Simulation summary

At the GW (G0W0 from r²SCAN) level, chalcopyrite magnesium silicon phosphide (start: r²SCAN) shows a calculated band gap of 2.29 eV. Experimentally, it has a band gap of 2.03 eV (chalcopyrite, 298 K, pseudodirect, E perpendicular to c, photoconductivity). At the r²SCAN level, β-rubidium oxalate shows a bulk modulus of 32 GPa. According to HSEsol, chalcopyrite BeGeAs<sub>2</sub> has a net magnetic moment of 0.00 μB per atom. According to r²SCAN, from the Fermi surface, InSb2Te4 (space group R-3m) has a mean plasma frequency of 3.58 eV. At the r²SCAN level, Ba<sub>3</sub>Pd<sub>4</sub>Tl<sub>4</sub> (space group Immm) shows a volume of 26.7 Å³ per atom. According to r²SCAN, TiPdSi (space group Pnma) (remark: only rough, in a semimetal) has a ratio of the second-greatest to the greatest of the three principal plasma energies of 0.92. According to Meep, on r²SCAN with the gap of HSE06, rock-salt nickel(II) oxide has a wire-grid extinction ratio at 365 nm of 0.3 dB and a wire-grid transmittance at 365 nm of 96 %. At the DD-RSH-CAM with spin-orbit coupling level, ilmenite cadmium metastannate shows a calculated band gap of 3.91 eV. Measurements on it find a band gap of 3.07 eV (ilmenite). According to r²SCAN+rVV10, SbTe<sub>2</sub>Se<sub>6</sub> (space group P-1) has a net magnetic moment of 0.00 μB per atom. At the r²SCAN level, AgCuZnSiTe<sub>4</sub> (space group I-4) shows a density of 5.71 g/cm³, an energy above competing phases of 1 meV/atom and a cohesive energy of 2.98 eV/atom. At the HSE06 level, Bi<sub>2</sub>GeO<sub>5</sub> (space group Cmc2<sub>1</sub>) shows a calculated band gap of 3.72 eV. Measurements on Bi2GeO5 (orthorhombic, Cmc21) find an optical gap of 3.35 eV (powder, nanostructure, from absorption edge near 370 nm, nanosheet microflowers, UV-vis diffuse reflectance). According to r²SCAN+rVV10, Ti<sub>3</sub>NbC<sub>4</sub> (space group R-3m) has a bulk modulus of 279 GPa. At the r²SCAN+rVV10 level, In<sub>2</sub>AlAs<sub>3</sub> (space group I-4m2) shows a formation energy of -0.43 eV per atom. According to r²SCAN, YPtGe2 (space group Immm) has a bulk modulus of 123 GPa. At the r²SCAN level, LiPrTe (space group P4/nmm) shows a volume of 25.6 Å³ per atom. At the r²SCAN+U, with HSE06's ε∞ level, NiCoV<sub>4</sub>O<sub>12</sub> (space group C2) shows a static dielectric constant of 8.7. According to r²SCAN, Mg5(AsO4)3F (space group P63/m) has a bulk modulus of 85 GPa. According to r²SCAN, CoNi<sub>6</sub>Al (space group P4/mmm) has a volume of 10.8 Å³ per atom. At the r²SCANh level, SrCu<sub>2</sub>GeSe<sub>4</sub> (space group Ama2) shows a net magnetic moment of 0.00 μB per atom. According to r²SCAN, CaMg<sub>2</sub>F<sub>6</sub> (space group P4<sub>2</sub>/mnm) has an electronic permittivity of 2.00, a lowest optical vibration at Γ of 61 cm⁻¹ and a highest vibration at Γ, with the longitudinal shift of 578 cm⁻¹. According to HSE06, Cu<sub>2</sub>ZnSnSeS<sub>3</sub> (space group Cm) has a calculated band gap of 1.00 eV. According to r²SCAN with the coupling to phonons, Sc<sub>2</sub>RuIn (space group Fm-3m) (spin-orbit: if heavy) has a Sommerfeld coefficient γ in r2SCAN, with any correction for spin-orbit coupling of 6.63 mJ/(mol K²). According to PBEsol, Ti<sub>6</sub>AuIn (space group Pm-3) has a volume of 16.6 Å³ per atom. At the derived from AMSET without the carriers' screening of phonons (r²SCAN's bands fitted to HSE06's, with spin-orbit coupling), and from the phonons' Boltzmann equation (r²SCAN+rVV10) level, MgZnSeS (space group P3m1) shows a peak figure of merit with electrons at 900 K for the lattice scaled from 300 K of 0.076. At the r²SCAN+rVV10 level, Ba<sub>3</sub>Si<sub>2</sub>B<sub>6</sub>O<sub>16</sub> (space group P-1) shows a calculated band gap of 6.24 eV. According to HSE06, Li4Ti5O12 (space group C2/c) has a calculated least direct gap of 4.52 eV, a density of 3.52 g/cm³ and an energy above competing phases of 0 meV/atom. In the lab, Li4Ti5O12 (alloy, Fd-3m) shows a band gap of 3.14 eV (film, 295 K, spectroscopic ellipsometry). In the lab, Li4Ti5O12 (spinel, Fd-3m) shows a density of 3.5 g/cm³. At the G0W0 with spin-orbit coupling level, Zn2Si2AsP3 (space group C2) shows a calculated band gap of 2.03 eV. According to DD-r²SCANH with spin-orbit coupling, InAsO<sub>3</sub> (space group Pnma) has an excess of the least direct gap over the band gap by DD-r2SCANH of 0.15 eV. According to r²SCAN+rVV10, Ti<sub>5</sub>NbC<sub>5</sub> (space group Cm) has a density of 5.27 g/cm³, an energy above competing phases of -18 meV/atom, a cohesive energy of 7.33 eV/atom and a states at Fermi level of 0.31 per eV per atom. At the rev-vdW-DF2 level, Cs<sub>3</sub>ReO<sub>4</sub> (space group I-42m) shows a volume of 23.6 Å³ per atom. At the G0W0 from r²SCAN level, Y<sub>3</sub>As<sub>2</sub>Se (space group Immm) shows a lifetime of electrons at 2 eV by G0W0 of 6.3 fs, an inelastic mean free path of electrons at 2 eV by G0W0 of 3.9 nm, an inelastic mean free path of electrons at 5 eV by G0W0 of 1.0 nm, a lifetime of holes at 2 eV by G0W0 of 17.7 fs and an inelastic mean free path of holes at 2 eV by G0W0 of 7.0 nm. At the r²SCAN level, Sr<sub>7</sub>W<sub>4</sub>O<sub>19</sub> (space group C2/m) shows a mean electron effective mass of 1.45 electron masses.